Calculations on wurtzite aluminum phosphide with WC yield a computed widest DOS gap near the Fermi level E$_{F}$ of 1.830 eV and a computed gap between the highest occupied and lowest unoccupied levels of 1.830 eV. As measured, AlP (F-43m) has a band gap of 2.45 eV (300 K, indirect absorption edge).

With GGA-PBEsol, we obtain for Ca$_{3}$Ag$_{3}$AsP$_{2}$ [P$\bar{6}$, No. 174] a crystal density of 5.456 g/cm3, a mean nearest-neighbour (NN) spacing of 2.737 angstrom, a unit-cell parameter a of 6.989 angstrom, a unit-cell parameter c of 4.178 angstrom, a mean bond length at the As site for 9-fold coordination of 2.895 angstrom and a mean bond length at the P site for 9-fold coordination of 2.809 angstrom.

Calculations on a neutral Sb-on-As antisite ($\mathrm{Sb_{As}}$) in CuAu-I-type Ga$_{2}$AsSb (32-atom cell) with GGA-PBEsol yield a computed gap between the highest occupied and lowest unoccupied levels of 0.000 eV.

With PET-MAD-S 1.6 (machine-learned potential), we obtain for the (010) CoNiGe$_{2}$ surface [Pmc2$_{1}$, No. 26] (5.9 Å film) a surface energy σ of 2.1 J/m^2.

Calculations on zinc-blende gallium antimonide [F$\bar{4}$3m, No. 216] with PBE+D3(BJ) yield a volume of 29 A^3/atom.

Calculations on the (110) chalcopyrite zinc tin arsenide surface (4.1 Å film) with HSE06 hybrid DFT yield a computed bandgap of 1.5 eV. Experimentally, bulk ZnSnAs2 (I-42d) has a band gap of 0.7 eV.

Calculations on the (11$\bar{2}$0) HfSiC$_{2}$ surface [R3m, No. 160] (8.2 Å film) with DFT-LDA yield an ionization energy of 3.8 eV.

Calculations on TeSe$_{2}$ [C2, No. 5] with PET-OMat-S+D3(BJ) (machine-learned potential) yield a volume of 27 A^3/atom.

Calculations on the (010) Al$_{5}$PAs$_{3}$Sb surface [Cm, No. 8] (4.1 Å film) with DFT-LDA yield an ionization energy of 5.8 eV.

Calculations on PdAuSn$_{2}$ [P$\bar{3}$m1, No. 164] with GGA-PBEsol yield a formation energy per atom of -0.4 eV per atom.

With GGA-PBE, we obtain for a neutral Ta vacancy ($\mathrm{V_{Ta}}$) (site 2 of 2) in Ta$_{3}$Nb$_{2}$C$_{5}$ [R$\bar{3}$m, No. 166] (40-atom cell) an average nearest-neighbor outward relaxation at the defect site of 0.044 angstrom and a largest displacement of a host atom of 0.095 angstrom.

With RPBE, we obtain for the (0001) tin dioxide surface [P3$_{1}$21, No. 152] (10.4 Å film) an ionization energy of 7.0 eV. In experiments on SnO2 (rutile, P42/mnm), the ionisation energy is 8.5 eV.

With PBE+D3(BJ), we obtain for the (11$\bar{2}$0) In$_{2}$PAs surface [R3m, No. 160] (6.4 Å film) (remark: doubtful: it includes the strain energy of another functional's geometry) a surface energy σ of 0.7 J/m^2.

Calculations on a neutral Ti-on-Zr antisite in ZrTi3N4 [Pm-3m] (32-atom cell) with LAK yield a density of states N(E) averaged over approximately E$_{F}$ ± 0.4 eV of 0.422 states/eV per atom.

With mBJ, we obtain for a substitutional Sb impurity at the Ge site ($\mathrm{Sb_{Ge}}$) (site 2 of 2) in Ge$_{3}$SiO$_{8}$ [C2, No. 5] (1 in 6) a computed gap between the highest occupied and lowest unoccupied levels of 2.243 eV.

Calculations on a two-dimensional crystal of zirconium nitride chloride [R$\bar{3}$m, No. 166] (1 layer) with DFT-LDA yield a formation energy per atom of -2.2 eV per atom.